Q: What does vdW-DF2 give for Cs2AgF4 in Cmce?
A: The Ag spin moment is 0.52 Bohr magnetons.

Q: What does RPBE give for α-dibismuth trimolybdenum dodecaoxide (remark: it relaxed far from the starting structure)?
A: The mean atomic volume is 19.1 Å3/atom.
Experiment gives it a volume of 13.99 Å³/atom (diffraction).

Task: estimate the optB86b-vdW result for monoclinic lithium carbonate.
Answer: formation energy per atom -2.01 eV per atom
As measured, it has a formation enthalpy of -289.7 kcal/mol (298 K).

Task: estimate the rev-vdW-DF2 result for Ca₃Cr₂Si₃O₁₂ in No. 230.
Answer: mean atomic volume 10.9 Å3/atom
When it is measured, the volume is 10.79 Å³/atom (diffraction).

Task: estimate the GGA-PBE result for DyFeO₃ orthoferrite.
Answer: total (electronic + ionic) dielectric constant 53.0
In the lab, DyFeO3 (Pnma) shows a static permittivity of 24.2 (along b, 2 K, LCR meter at 27 kHz).

Task: estimate the vdW-DF3-opt2 result for orthorhombic dicalcium germanide.
Answer: theoretical smallest direct gap 0.25 eV

Q: What does vdW-DF2 give for Ba2V2Te2O11 in P21/m?
A: The lattice constant a is 7.711 angstrom, the cell length b is 7.865 angstrom, the c-axis length is 9.851 angstrom and the angle between the a and c axes is 93.71 deg.

Q: What does r2SCAN+U give for perovskite rubidium cobalt fluoride (remark: the highest polar mode's)?
A: The TO(Γ) frequency is 391 1/cm.